First-principles data

O3-sodium cobalt oxide (space group R-3m, no. 166) was studied in MACE-MPA-0+D3(BJ) (machine-learned potential), where its polycrystalline shear modulus in the Voigt-Reuss-Hill approximation equals 62.29 GPa, its E_Hill equals 156.6 GPa, its elastic stiffness c11 equals 221.0 GPa, its elastic stiffness c12 equals 81.92 GPa, its elastic stiffness c13 equals 59.46 GPa and its elastic stiffness c33 equals 148.2 GPa. Co3Sn2S2 (space group R-3m) (spins ferromagnetic) was studied in PBE, where its net magnetic moment μ equals 0.14 μ_B/atom. In the lab, Co3Sn2S2 (shandite, R-3m) shows a saturation moment per atom of 0.12 μB (single crystal, 5 K, VSM hysteresis loop with fit).